Simulation summary

PET-OMat-S (machine-learned potential) gives Fe₄CdB₄Pb (Cmmm) (remark: without LO-TO splitting) a top optical phonon of 890 cm-1.

rev-vdW-DF2 predicts that MgSnO₃ (R3m) (under biaxial strain of +2% in the (0001) plane) (remark: without LO-TO splitting) has a top optical phonon of 628 cm-1.

PBE+D3(BJ) predicts that BiSbS₃ (R3m) (remark: without LO-TO splitting) has a top optical phonon of 274 cm-1.

LDA gives Li₂HfO₃ (C2/m) (under biaxial strain of +1% in the (001) plane) (remark: without LO-TO splitting) a top optical phonon of 658 cm-1.

LDA gives CuAlO₂ (R3m) (remark: without LO-TO splitting) a top optical phonon of 773 cm-1. When CuAlO2 (rhombohedral delafossite, R-3m) is measured, the highest zone-centre phonon is 767.2 cm⁻¹ (Raman spectroscopy).

PET-OMAD-S (machine-learned potential) gives KLuAg₈Sb₄ (C2/m) (remark: without LO-TO splitting) a top optical phonon of 186 cm-1.

vdW-DF2 gives cubic perovskite BaSnO₃ (uniaxially strained by -1% along [111]) (remark: without LO-TO splitting) a top optical phonon of 534 cm-1. In experiments on BaSnO3 (cubic perovskite, Pm-3m), the highest zone-centre phonon is 723 cm⁻¹ (single crystal, LO3 mode, flux-grown, far-IR spectroscopy).

PET-OMAD-S (machine-learned potential) predicts that Ga₇BN₈ (Pm) (remark: without LO-TO splitting) has a top optical phonon of 774 cm-1.

LDA predicts that B1 ZrN (remark: without LO-TO splitting) has a top optical phonon of 513 cm-1.

SevenNet-l3i5+D3(BJ) (machine-learned potential) gives Ti₂N₂Se (Cmc2₁) (remark: without LO-TO splitting) a top optical phonon of 791 cm-1.

PBE gives HfSiO4 (Cmmm) (+2.4% biaxial strain in the (001) plane, other dimensions held) (remark: without LO-TO splitting) a top optical phonon of 769 cm-1. As measured, unstrained HfSiO4 (I41/amd) has a highest zone-centre phonon of 1018 cm⁻¹ (Raman spectroscopy).

MACE-MPA-0 (machine-learned potential) predicts that MoWCo4 (F-43m) (remark: without LO-TO splitting) has a top optical phonon of 325 cm-1.

r²SCAN predicts that SrNbO₃ (Pm-3m) (remark: without LO-TO splitting) has a top optical phonon of 608 cm-1.

SevenNet-l3i5 (machine-learned potential) gives GeOSe (P213) (remark: without LO-TO splitting) a top optical phonon of 307 cm-1.

PBE gives Ba₂BiTaO₆ (Pmm2) (under biaxial strain of +1.5% in the (100) plane) (remark: without LO-TO splitting) a top optical phonon of 745 cm-1.

MACE-MPA-0 (machine-learned potential) predicts that FeCoPtPd (Pmmm) (remark: without LO-TO splitting) has a top optical phonon of 200 cm-1.

PBEsol predicts that akimotoite (MgSiO₃) (remark: without LO-TO splitting) has a top optical phonon of 776 cm-1. In the lab, MgSiO3 (R-3) shows a highest zone-centre phonon of 802 cm⁻¹ (powder, 293 K, Raman spectroscopy).

MACE-MPA-0 (machine-learned potential) gives ordered Ta₀.₁₂₅Nb₀.₈₇₅C (P2/m) (remark: without LO-TO splitting) a top optical phonon of 672 cm-1.

MACE-MPA-0 (machine-learned potential) gives Ca₂HfRuO₆ (C2/m) (remark: without LO-TO splitting) a top optical phonon of 745 cm-1.

PBE gives LuIn2GaO6 (R3) (remark: without LO-TO splitting) a top optical phonon of 587 cm-1.

PBE gives Ga₃PAsSb (P3m1) (remark: without LO-TO splitting) a top optical phonon of 333 cm-1.

GFN1-xTB (tight binding) gives SbB₅N₆ (Amm2) (remark: without LO-TO splitting) a top optical phonon of 1546 cm-1.

PBEsol predicts that cubic Sc2O3 (Ia-3) (remark: without LO-TO splitting) has a top optical phonon of 655 cm-1. Experimentally, it has a highest zone-centre phonon of 669 cm⁻¹ (powder, Raman).

GFN1-xTB (tight binding) gives 2H-WSSe (P63mc) (+2% biaxial strain in the (0001) plane, other dimensions held) (remark: doubtful: it relaxed to a cell whose proportions differ from the given one's by over 8%; without LO-TO splitting) a top optical phonon of 410 cm-1. When WSSe (P3m1) is measured, the highest zone-centre phonon is 422 cm⁻¹ (film, 1 layer, 10 K, Raman).